Calculated properties

Calculations on ordered Mg<sub>0.5</sub>Zn<sub>0.5</sub>O in I4<sub>1</sub>/amd ((001) in-plane biaxial strain of -2.25%, no out-of-plane cell relaxation) with hybrid DFT (HSE06) yield a calculated smallest valence-to-conduction band gap at the same k-point of 5.188 eV. In the lab, Mg0.5Zn0.5O (alloy, P63mc) shows a band gap of 4.5 eV (film).
With DFT (r2SCAN), we obtain for CsCl<sub>2</sub> in I4/mmm (uniaxial [100] strain of -1.5%, laterally clamped) a calculated smallest valence-to-conduction band gap at the same k-point of 2.656 eV.
With GW (G0W0@r2SCAN), we obtain for ordered Sn<sub>0.5</sub>Si<sub>0.5</sub>O<sub>2</sub> in Cmmm (-4.5% (001) biaxial strain) a calculated smallest valence-to-conduction band gap at the same k-point of 5.569 eV.
With HISS+SOC, we obtain for Pb<sub>4</sub>SrBaTe<sub>6</sub> in C2/m (uniaxial strain ∥ [010]: -1.2%) (remark: doubtful: the step to a band edge, which was taken from another method's bands, may not hold here) a calculated smallest valence-to-conduction band gap at the same k-point of 1.061 eV.